First-principles data

Crystal & Symmetry & Case & Method & Remark & Result & lab value \\
\hline
Hf3Si3N8 & C2, no. 5 & - & AM05 & doubtful: it includes the strain energy of another functional's geometry & enthalpy of formation -1.42 eV atom⁻¹ & - \\
C8H20Cu2I2N4S4 & P-1, no. 2 & +1.5% equibiaxial strain in (010) & HSE06+D3 & - & first-shell N bond distance (max.) 1.017 Å & - \\
C4H9NO4Se & Pc, no. 7 & ε_biax = +1.6% in the (001) plane, all other strains zero & DD-r²SCANH & - & theoretical minimum direct band gap 7.397 eV & - \\
Ba2Sr2SnS5 & P1, no. 1 & ordering with P1 symmetry, 56% of pairs unlike & PET-OMat-S (machine-learned potential) & - & mean atomic volume 30.1 A^3/atom & - \\
WCrSi3C5 & P3m1, no. 156 & - & r²SCAN & - & DOS within ~0.2 eV of EF 0.233 states/eV per atom; electron spin polarization in an energy window around EF -7.38 %; largest local magnetic moment (spin contribution) 2.256 μ_B & - \\
RbMgCuTe2 & I-4m2 & +3% uniaxial strain along [110], other dimensions held & HSE06 & - & electron band mass 0.19 m0 & - \\
A15 Nb3Sn & - & ε_biax = -3% in the (110) plane, all other strains zero & HSE06 & doubtful: the cells may differ in a second way, such as a distortion that only some of them made, so their differences needn't come from the stated change & DOS within ~0.2 eV of EF 0.822 states/eV per atom & - \\
CrPS2 & C2/m, no. 12 & - & PBEsol+DMFT & - & largest long-lived d-shell local moment in the paramagnetic state 3.005 μ_B; instantaneous d-shell moment (maximum over sites) 3.253 μ_B & - \\
MnAuCu & I4mm, no. 107 & - & LDA & - & DOS within ~0.2 eV of EF 0.335 states/eV per atom; avg. Fermi velocity vF 6.709 10⁵ m/s; electron spin polarization in an energy window around EF -4.65 %; largest local magnetic moment (spin contribution) 3.428 μ_B & - \\
Sc2Au2Cd3 & C2/m, no. 12 & - & r²SCAN & - & density 9.444 g/cm3; average nearest-neighbor distance 2.799 Å; lattice parameter along the a axis 8.338 Å; unit-cell edge length b 4.809 Å; c-axis length 7.714 Å; conventional unit cell angle β 111.0 deg & - \\
NaHCl2 & Pnnm & - & vdW-DF-cx & - & electron band mass 0.43 m0 & - \\
Cu2InBSe4 & Fmm2, no. 42 & - & PET-OMat-S (machine-learned potential) & - & mean atomic volume 20.9 A^3/atom & - \\
KNbN2 & Fd-3m, no. 227 & - & r²SCAN & - & theoretical minimum direct band gap 1.951 eV & - \\
MoMnOsZn & F-43m & - & TM & - & net spin moment 0.23 Bohr magnetons per atom & - \\
RbPtO6I & P312, no. 149 & - & PBEsol & - & enthalpy of formation -0.86 eV atom⁻¹ & - \\
B4AlP3As2 & Imm2, no. 44 & - & r²SCAN & - & bulk modulus B 136 GPa & - \\
Ta3Cu5 & P4/mmm, no. 123 & ε_biax = +2.4% in the (001) plane, all other strains zero & PBEsol & - & DOS within ~0.2 eV of EF 0.892 states/eV per atom; average in-plane normal stress (+ tensile, − compressive) 8.734 GPa & - \\
LiAlSiS4 & I-4, no. 82 & - & PET-OMAD-S (machine-learned potential) & - & bulk modulus B 31 GPa & - \\
Pb2CdS2Se & Imm2, no. 44 & +1.5% [001]/[100] shear strain & TASK & doubtful & electron band mass 0.26 m0 & - \\
CO2 & Pbcn, no. 60 & - & LDA & - & direction-averaged hole mass mh (harmonic mean) 2.511 m0 & - \\
Ti3CrN4 & R-3m & - & rMS-RPBEl & - & net spin moment 0.26 Bohr magnetons per atom & - \\
alpha-SnSe & Pnma, no. 62 & uniaxial [001] strain of +1.5% & r²SCAN+rVV10 & - & lattice parameter along the a axis 11.55 Å; unit-cell edge length b 4.107 Å; c-axis length 4.641 Å; density 5.962 g/cm3; average nearest-neighbor distance 2.760 Å; distance from selenium to the closest atom in its first coordination shell 2.760 Å & SnSe (Pnma): a = 11.516, b = 4.151, c = 4.446 Å (295 K, powder XRD, on the paper's own axes); unstrained SnSe (orthorhombic, Pnma): density 6.179 g/cm³ (300 K) \\
Al2Te3 & I4_1md, no. 109 & uniaxial [110] strain of +3.6% & HSE06 & - & theoretical minimum direct band gap 2.463 eV; strain-induced change in total energy 2.574 meV atom⁻¹; axial stress under uniaxial loading (tensile positive) 0.703 GPa & unstrained Al2Te3 (wurtzite, P63mc): optical gap 2.2 eV (300 K) \\
Ba2IrAl & R3m, no. 160 & - & r²SCAN+rVV10 & - & DOS within ~0.2 eV of EF 0.989 states/eV per atom; avg. Fermi velocity vF 2.453 10⁵ m/s & - \\